First-principles data

* Cu2PS4 (I-42m): DFT-HSE06 computed electronic band gap 0.0 eV
* Zn2LuSrSi2 (P-3m1): HSE12s computed electronic band gap 0.0 eV
* germanium diselenide (P6_3mc), -4.5% (0001) biaxial strain: DFT-HSE06 computed electronic band gap 0.0 eV [expt.: unstrained GeSe2 (amorphous): optical gap 2.2 eV (optical absorption)]
* Mg4S2SeTe (Pm): DFT-r2SCAN computed electronic band gap 2.6 eV
* manganese carbodiimide (R-3m): DFT-HSE06 computed electronic band gap 3.5 eV [expt.: band gap 3.4 eV (powder, 295 K, N K-edge X-ray emission and absorption)]
* PdNi2Al (P4/mmm), at 5 GPa: v2-sregTM computed electronic band gap 0.0 eV
* Nb2Hf2CN3 (P4mm): HSEsol computed electronic band gap 0.0 eV
* LaPdGe2Sn (I4mm): r2SCAN+rVV10 computed electronic band gap 0.0 eV
* PtCaSiN (P4/nmm): DFT-PBEsol computed electronic band gap 0.0 eV
* Mg6SSe5 (C2/m): DD-RSH-CAM computed electronic band gap 3.2 eV
* Ag3Rb2FrP2 (R-3m): B1WC computed electronic band gap 2.1 eV
* HfTi3C2N2 (Cmmm): DFT-PBEsol computed electronic band gap 0.0 eV